Calculated properties

Formula	Space group	Functional	Bulk modulus [GPa]	measured
CoNi₄Be₈	No. 10	r²SCAN	178	-
InSiPS	P1	r²SCAN+rVV10	33	-
Tl₄Si₂Te₅Se	No. 2	r²SCAN+rVV10	23	-
FeAu₂CrO₄	No. 166	r²SCAN+U	173	-
V5ReN3	Cm	r²SCAN	301	-
Sb₂Se₃ (antimony selenide)	No. 11	r²SCAN+rVV10	27	Sb2Se3 (Pnma): bulk modulus 32.7 GPa (powder, pressure-volume equation of state)
ZrTa₅C₅	No. 12	r²SCAN	286	-
FeGeO3F	Amm2	r²SCAN+U	166	-
Sr₉O₇	No. 164	r²SCAN+rVV10	61	-
V3W	Fm-3m	r²SCAN	189	-
Na₆Zn₅Mo₁₁N₂₂	No. 156	r²SCAN+rVV10	201	-
RbCoMn₂O₆	No. 162	r²SCAN+U	71	-
Dy₂O₂Se	No. 164	r²SCAN	123	-
Cu₂ZnBeTe₄	No. 121	r²SCAN+rVV10	60	-
YRu₂	No. 227	r²SCAN	176	-
Cs₁₅RbSn₈Br₁₂Cl₃₆	No. 25	r²SCAN	12	-
K₄GeTe₄	No. 218	r²SCAN+rVV10	17	-
Ca₂SnGeTe₄	No. 8	r²SCAN	33	-
Be₃P₂ (beryllium phosphide)	No. 113	r²SCAN+rVV10	100	-
TiV₂O₇	No. 1	r²SCAN+U	129	-
Li₂Ca₁₁Si₄S₁₄	No. 164	r²SCAN+rVV10	62	-
Nb3Tc4In2	I4/mmm	GGA-PBEsol	162	-
LaBN₂	No. 4	r²SCAN	123	-
GaAl₂P₃	No. 9	r²SCAN	89	-